Computed values

Na5H3F2 in C2/m | GGA-PBEsol (remark: without LO-TO splitting) | highest optical phonon frequency at Γ 862 cm⁻¹
3R-S₂W, sheared by +1.2% between the [112̄0] and [11̄00] axes | HSE06+D3 (remark: without LO-TO splitting) | highest optical phonon frequency at Γ 457 cm⁻¹ [observed: unstrained S2W (P63/mmc): highest zone-centre phonon = 438.3 cm⁻¹ (powder, 300 K, infrared reflectance)]
L11 CuNi in R-3m | r²SCAN (remark: without LO-TO splitting) | highest optical phonon frequency at Γ 293 cm⁻¹
hexagonal BiC₂Lu₄Sn in P6̄m2, #187 | r²SCAN (remark: without LO-TO splitting) | highest optical phonon frequency at Γ 503 cm⁻¹
monoclinic Ge₃Si₃Sn₂ in Pm, #6, under uniaxial strain of +2% in the [001] direction | r²SCAN (remark: without LO-TO splitting) | highest optical phonon frequency at Γ 386 cm⁻¹
Pb2Sn2Se2TeS in Cm, -0.8% uniaxial strain along [010] | GGA-PBEsol (remark: doubtful: this method may have relaxed the cell to another structure than the given one; without LO-TO splitting) | highest optical phonon frequency at Γ 170 cm⁻¹
trigonal CGe₃Sn₂ in P3m1, #156 | r²SCAN (remark: without LO-TO splitting) | highest optical phonon frequency at Γ 597 cm⁻¹
orthorhombic AgHSe in Aem2, #39 | r2SCAN+D3(BJ) (remark: without LO-TO splitting) | highest optical phonon frequency at Γ 2354 cm⁻¹